{"compound": "delafossite CuCoO2", "space_group": "R-3m", "method": "DD-r2SCANH with spin-orbit coupling", "computed bandgap energy [eV]": 1.97}
{"compound": "CCuNS", "space_group": "P6_3mc", "method": "HSE", "computed direct band gap [eV]": 3.64, "lab value": "CCuNS (rhombohedral beta-CCuNS, R3m): smallest direct gap = 3.84 eV (film, UV-vis absorption)"}